DFT results

| formula | symmetry | observed | method | calculated band gap [eV] |
|---|---|---|---|---|
| MoVTiSe4 | Cm, #8 | - | HSE | 0.32 |
| willemite-type Zn2GeO4 | - | band gap 4.9 eV (300 K) | HSE | 4.10 |
| ZrPa | P4/mmm, #123 | - | r²SCAN | 0.00 |
| Pa2Os | I4/mcm | - | r2SCAN+rVV10 | 0.00 |
| GdOCl | P4/nmm, #129 | - | HSE | 6.15 |
| Al4SiO7 | Pmn21 | - | DD-r2SCANH | 5.83 |
| HfCu2Na2S4 | C2/m, #12 | - | HSE | 1.06 |
| AgCu2PS4 | Pmn21 | - | HSE | 2.46 |
| ordered Mg0.5Cd0.5Ga2S4 | P-4, #81 | - | r2SCANh | 3.63 |
| Bi7Ta3O18 | P1 | - | HSE | 3.65 |
| AlLa5Si2O13 | Pm, #6 | - | DD-RSH-CAM with spin-orbit coupling | 7.59 |
| wolframite-type NiMoO4 | P2/c | band gap 1.7 eV (polycrystal, 295 K, optical reflectance edge) | r2SCAN+U | 2.46 |